With PBE+U, we obtain for HgNiP2O7 (C2/c) a highest spin moment of any atom of 1.820 μB.
With PBE, we obtain for La2NiGe3 (P6/mmm, No. 191) a highest spin moment of any atom of 0.000 μB.
Calculations on KBiMnO4 (Pna21) with r2SCAN yield a highest spin moment of any atom of 2.750 μB.
With PBE+U, we obtain for GdNiHg2Ga2 (Cmcm, No. 63) a highest spin moment of any atom of 6.930 μB.
Calculations on HfVO4 (Pc) with HSEsol yield a highest spin moment of any atom of 0.998 μB.
With r2SCAN, we obtain for CdV2O4 (I41/a) a highest spin moment of any atom of 1.860 μB. In the lab, CdV2O4 (I41/amd) shows an ordered moment of 1.19 μB (powder, for V).
Calculations on Mg3Ni20P6 (Fm-3m) with PBE yield a highest spin moment of any atom of 0.000 μB.
Calculations on Fe3NiBi8O16 (C2, No. 5) with r2SCAN yield a highest spin moment of any atom of 3.670 μB.